DFT results

Compound	Space group	Theory	Result	experimental value
rhombohedral SnBiTe3	No. 148	rVV10	GH 12.75 GPa; Hill-averaged Young's modulus 32.96 GPa; elastic constant C11 53.29 GPa; elastic constant C12 17.37 GPa; elastic constant C13 17.61 GPa; elastic constant C33 32.87 GPa	-
RuO2	P42/mnm	DFT-PBEsol	density of states N(E) averaged over approximately EF ± 0.2 eV 0.578 states/eV per atom; Drude plasma energy ħω_p averaged over directions 3.646 eV; in-plane Drude plasma frequency 3.641 eV; ωp ∥ c 3.658 eV; orientation-averaged ρλ product 11.70 10⁻¹⁶ Ω m²; (ρλ)_ab 11.99 10⁻¹⁶ Ω m²	plasma energy 5.22 eV (Drude term of Drude-Lorentz fit, bulk), plasma energy 3.16 eV (in the basal plane, for light polarised along a, at 10 K and at room temperature, from optical reflectivity, on a single crystal)